Calculations on NaSb2F7 (#5) with r2SCAN yield a net magnetic moment μ of 0.00 Bohr magnetons per atom. Calculations on PtLaGe (#62) (no spin) with r2SCAN yield a formation energy per atom of -1.14 eV atom⁻¹. With r2SCAN+rVV10, we obtain for AgLuTe2 (#166) a density ρ of 7.97 g/cm^3, an energy relative to competing phases of 61 meV per atom and a cohesive energy per atom of 4.11 eV atom⁻¹. In experiments on AgLuTe2 (trigonal, CuScS2 type, P3m1), the density is 8.06 g/cm³ (X-ray). Calculations on Pt2CsSb2 (001) (#139) (another cut) with r2SCAN+rVV10 (remark: perhaps lowered by a distortion) yield a surface energy σ of 0.51 J/m². With r2SCAN, we obtain for wulfenite (lead molybdate) (#88) an atomic volume of 15.0 Å^3/atom. In the lab, it shows a volume of 14.90 Å³/atom (diffraction). Calculations on GaAs grown in a hydrogen ambient (10^−1 bar, 650 °C, anion share 0.57) with Zn at a doping level of 10^19.22 cm⁻³ and given a post-growth anneal at 550 °C with VASP (PBEsol with hybrid band edges) yield a log₁₀ of the valence-band hole concentration in cm⁻³ of 19.22, an acceptor binding energy of 0.0223 eV, a log₁₀ solid solubility (cm⁻³) of 19.69 and a thermodynamic supersaturation of -0.178 eV. Calculations on GaAs grown at 900 °C (anion share 0.54) with Mg at a doping level of 10^18.85 cm⁻³ with VASP (PBEsol) (remark: in holes, at the solubility limit) yield a log₁₀(doping limit/cm⁻³) of 19.80. With HSE06, we obtain for BaSrZr2O6 (Fm-3m) a calculated band gap of 4.79 eV. Calculations on TcZrP (11-21) (#189) with RPBE yield a RPBE E_ads(N2, molecular) of -0.48 eV. With r2SCAN+rVV10, we obtain for ThPd3Se4 (#131) a formation energy per atom of -0.94 eV atom⁻¹. With PBEsol, we obtain for Y3Si5/Si (Sc first, Ga fraction 1/3 in plane 1, doping 2.5 × 10²⁰ cm⁻³) a work of separation per unit area of 2.84 J/m². Calculations on Pd2Ba5H3 (#12) with r2SCAN yield a net magnetic moment μ of 0.00 Bohr magnetons per atom.